Calculations on AlSb (R-3m) (at 8 GPa) with PBEsol yield a mean atomic volume of 20.1 Å^3/atom. Experimentally, AlSb (F-43m) at ambient pressure has a volume of 28.86 Å³/atom (diffraction).
With SevenNet-l3i5 (machine-learned potential), we obtain for tetragonal Zr3TiO8 (I-42m) (biaxially strained by -1% in the (110) plane) a mean atomic volume of 11.4 Å^3/atom.
With rev-vdW-DF2, we obtain for NbSn2S3Se3 (P3m1) a mean atomic volume of 23.6 Å^3/atom.
With PBEsol, we obtain for cubic indium phosphide (F-43m) a mean atomic volume of 25.3 Å^3/atom. As measured, it has a volume of 25.03 Å³/atom (diffraction).
With PBEsol, we obtain for rhombohedral ErNbO2 (R-3m) a mean atomic volume of 11.8 Å^3/atom.
With PBE, we obtain for orthorhombic Hf2ZrVO8 (Pmm2) a mean atomic volume of 10.9 Å^3/atom.
Calculations on tetragonal Ba3ZrTi2O9 (P4mm) with PET-OMat-S (machine-learned potential) yield a mean atomic volume of 14.0 Å^3/atom.
Calculations on rock-salt CdTe (Fm-3m) (-0.75% uniaxial strain along [110]) with PBEsol yield a mean atomic volume of 27.0 Å^3/atom. In experiments on unstrained CdTe (F-43m), the volume is 34.01 Å³/atom (diffraction).
With PBEsol, we obtain for PbTi2SnO6 (P4/mmm) a mean atomic volume of 11.9 Å^3/atom.
Calculations on hexagonal ScGaO3 (P6_3/mmc) with r2SCAN yield a mean atomic volume of 11.1 Å^3/atom.
Calculations on rhombohedral AlInSb2 (R3m) with LDA yield a mean atomic volume of 30.6 Å^3/atom.
With r2SCAN, we obtain for trigonal Al4ZrC4 (P-3m1) a mean atomic volume of 11.8 Å^3/atom.
Calculations on CsO (Immm) with SevenNet-l3i5 (machine-learned potential) yield a mean atomic volume of 27.7 Å^3/atom. When it is measured, the volume is 26.11 Å³/atom (diffraction).
With AM05, we obtain for tetragonal Sr2ZrSnO6 (P4/mmm) a mean atomic volume of 13.9 Å^3/atom.
Calculations on tetragonal LiAg3Cl2Br2 (P4mm) ([100] axis strained uniaxially by +2%) with PBE yield a mean atomic volume of 23.0 Å^3/atom.
Calculations on monoclinic TaNb2AsO10 (Pm) (at a pressure of 16 GPa) with PBEsol yield a mean atomic volume of 12.3 Å^3/atom.
Calculations on tetragonal Mg3MnTe4 (P-4m2) (biaxially strained by +1.5% in the (001) plane) with PBE yield a mean atomic volume of 33.9 Å^3/atom.
Calculations on Sc2InN3 (Immm) (at 4 GPa) with PBE yield a mean atomic volume of 11.8 Å^3/atom.
Calculations on A15 Mo3Al (Pm-3n) with PBEsol yield a mean atomic volume of 14.9 Å^3/atom.
Calculations on 39R-silicon carbide with PET-MAD-S 1.6 (machine-learned potential) yield a mean atomic volume of 10.4 Å^3/atom. Experimentally, SiC (P3m1) has a volume of 10.35 Å³/atom (diffraction).
Calculations on orthorhombic ZrSnS4 (Cmmm) with PBEsol yield a mean atomic volume of 22.7 Å^3/atom.
Calculations on Mg2NiCd2Zn (F222) (+2% uniaxial strain along [100]) with r2SCAN yield a mean atomic volume of 17.9 Å^3/atom.
Calculations on orthorhombic Ga4P2AsSb (Amm2) with r2SCAN yield a mean atomic volume of 22.9 Å^3/atom.
With PBE, we obtain for tetragonal ScSnSe2I (I-4m2) ([001] axis strained uniaxially by +1%) a mean atomic volume of 34.3 Å^3/atom.